Crystal  Space group  Case  Method  Result  measured
Hg₂Zn₃S₅  Cm, monoclinic  neutral S-site vacancy (site 2 of 5), calculated in a cell of 30 atoms  PBE0@PBE  calculated widest gap near the Fermi level 2.105 eV; calculated gap between filled and empty levels 2.105 eV  -
MgZn5O6  P3m1  neutral O interstitial, 36-atom cell  HSE03  calculated widest gap near the Fermi level 2.330 eV; calculated gap between filled and empty levels 2.330 eV  -
HfS₂  -  Cl dopant on a S site in a sheet, 1/24 substitution  hybrid DFT (HSE06)  calculated widest gap near the Fermi level 1.829 eV; calculated gap between filled and empty levels 0.048 eV; net spin moment of the cell 1 μB; largest spin moment on one atom 0.059 μB  -
WMoSe2Te2  P3m1  -  DFT-LDA  calculated widest gap near the Fermi level 0.577 eV; calculated gap between filled and empty levels 0.577 eV  -
In₄Se₃S  P3m1, trigonal  -  HSE03  calculated widest gap near the Fermi level 0.978 eV; calculated gap between filled and empty levels 0.978 eV  -
Cs₂SrV₄O₁₂  P4/mmm, tetragonal  -  HSE03  calculated widest gap near the Fermi level 3.823 eV; calculated gap between filled and empty levels 3.823 eV  -
BiI  P1̄, triclinic  S dopant on an I site (site 4 of 4), 1/16 substitution  DFT-LDA  calculated widest gap near the Fermi level 0.370 eV; calculated gap between filled and empty levels 0.000 eV  undoped BiI (C2/m): band gap = 0.09 eV (ARPES)
YSc₅In₂N₈  R3m, rhombohedral  -  DFT (r2SCAN)  calculated widest gap near the Fermi level 1.013 eV; calculated gap between filled and empty levels 1.013 eV  -